DFT results

According to r2SCAN, KLaHf2S6 (potassium lanthanum hafnium sulfide) [P4/mmm, tetragonal] (remark: doubtful: the cell is unstable against strain in DFT) has a bulk elastic modulus of 82 GPa.

According to WC, Hf4NbC5 (hafnium niobium carbide) [R-3m, rhombohedral] has a density of states N(E) averaged over approximately E_F ± 0.2 eV of 0.234 states/eV per atom.

According to PBEsol, PbTiO3 (lead titanium oxide) [P63/mmc, hexagonal] has a min. optical phonon freq. at Γ (imag. as negative) of -92.83 cm⁻¹.

At the GLLB-SC level, ScGe2SbTe5 [P3m1] shows a m_e* of 0.54 m_e.

According to r2SCAN, cubic Laves phase NaPt2 has a density of states N(E) averaged over approximately E_F ± 0.2 eV of 0.365 states/eV per atom.

At the PBEsol+SOC level, YB6 (yttrium boride) [Pm-3m, cubic] shows a mean atomic volume of 9.7 Å^3/atom.

At the PBE level, magnetite (Fe3O4) [Fd-3m, cubic] (uniaxial strain ∥ [111]: -2.4%) (remark: not the ground state; doubtful: the cells may be in different spin or electronic states, so their differences needn't come from the stated change) shows a mean atomic volume of 10.6 Å^3/atom. Measurements on unstrained Fe3O4 (Fd-3m) find a volume of 10.56 Å³/atom (diffraction).

At the PBE+U level, VZr2F11 (vanadium zirconium fluoride) [Ibam, orthorhombic] shows a mean atomic volume of 14.2 Å^3/atom.